DFT results

formula  space group  system  theory  computed band gap [eV]  observed
Cu2Ni2AgAuIn4  Cm  -  PBEsol  0.0  -
monoclinic In4Al3P6As  Cm  -  HISS+SOC  2.5  -
rhombohedral Mg2ScTaO6  R3  biaxial ε_∥ = +1.5%, (0001) plane  HSE06  6.1  -
tetragonal CuIn2SbSe2  I-4m2  constrained to the CuIn2AsSe2 lattice  HSE06  0.4  -
trigonal CsTiO6I  P312  biaxial ε_∥ = -1%, (0001) plane  PBEsol0  4.5  -
2H-NbS2  P63/mmc  -  HISS  0.0  band gap 0 eV (a metal, no gap)
tetragonal Ta3W2Nb  P4/mmm  -  rSCAN  0.0  -
orthorhombic Mg2Cd2ZnTe5  Imm2  -  M06-SX  2.3  -
tetragonal Al5P4Sb  I-4  -  B1WC  2.1  -
monoclinic BaZrAsPO8  Cm  ε_biax = -2.4% in the (001) plane, all other strains zero  DSH  8.3  -
orthorhombic TiW6Ga  Amm2  -  HSE03+SOC  0.0  -
cubic dicalcium stannide  -  ε_[001] = +2%, uniaxial  HSE06  1.0  unstrained Ca2Sn (PbCl2 type, Pnma): band gap 0.9 eV
hexagonal SiC (silicon carbide)  P-6m2  pressurized to 1 GPa  GFN1-xTB (tight binding)  2.1  SiC (6H) at ambient pressure: band gap 3.0 eV (approximate value)
tetragonal SrPbCl4  P4/mmm  -  HSE06  4.3  -
monoclinic LiBO2 (lithium metaborate)  C2/c  -  PBEsol0  8.4  LiBO2 (P21/c): optical gap 7.56 eV (vacuum-UV transmission cutoff)
orthorhombic CdBe3S3Se  Pmm2  +3% strain along the [100] axis, no transverse cell relaxation  HSE06  3.5  -
triclinic ZrSe2Cl2  P-1  -  GLLB-SC  2.3  -
KNa2SbSeS3  Cm  -  GW (G0W0 from r2SCAN)  3.8  -
rhombohedral Mo3Co3Al2  R32  pressurized to 8 GPa  LDA  0.0  -
monoclinic Cs2AuCuSe2  C2/m  -  HSE06  2.5  -
orthorhombic Au2TiSe3  Imm2  -  PBE0+SOC  1.6  -
triclinic MoN2F4  P-1  ε_[100] = -0.8%, uniaxial  r2SCAN+rVV10  0.5  -
triclinic Bi3AsO4F4  P1  -  r2SCAN+D3(BJ)-ATM  3.8  -
Ca4Ir3RhAg2  Cm  -  PBEsol  0.0  -